We ran MACE-MPA-0 (machine-learned potential) on Ta3TiW2Pt2 (space group I4mm) and found that its lowest optical-branch frequency at the BZ center (negative for an imaginary mode) is -69.24 cm⁻¹.
When VCuIn2 intermetallic (space group P4/mmm) is calculated with PBEsol, the cell volume per atom is 16.5 Å³/atom.
We ran MACE-MPA-0 (machine-learned potential) on Ca4O2TeSe (space group Amm2) and found that its incompressibility is 50 GPa.
When AgIn2PSe2 (space group I-4m2) is calculated with r²SCAN, the average electron effective mass is 0.05 m0.
We ran PBEsol on Sr2ZrSnO6 (strontium zirconium tin oxide) (space group C2/m) (remark: doubtful) and found that its harmonic average of the effective mass of holes over crystal directions is 2.103 m0.
We ran HSEsol on skippenite (Bi2Se2Te) (space group R-3m) (+1.2% uniaxial deformation along [0001]) and found that its calculated smallest direct gap is 1.337 eV and its median photon energy hν for optical transitions is 2.838 eV. Experimentally, unstrained Bi2Se2Te (alloy, R-3m) has a band gap of 0.25 eV (ARPES at 10-80 K).
We ran r2SCAN+rVV10 on Ta2MoS4Se2 (space group P-6m2) (-3% biaxial strain in the (0001) plane) and found that its cell volume per atom is 19.4 Å³/atom.
When zinc-blende ZnO (+3.38% [110]/[001] shear strain) is calculated with DD-RSH-CAM (remark: doubtful: differences from other cells or methods may come from unequal k-meshes, smearings or other settings), the calculated smallest direct gap is 3.153 eV and the median photon energy hν for optical transitions is 10.24 eV. Experimentally, unstrained ZnO (zinc blende, F-43m) has a band gap of 3.27 eV.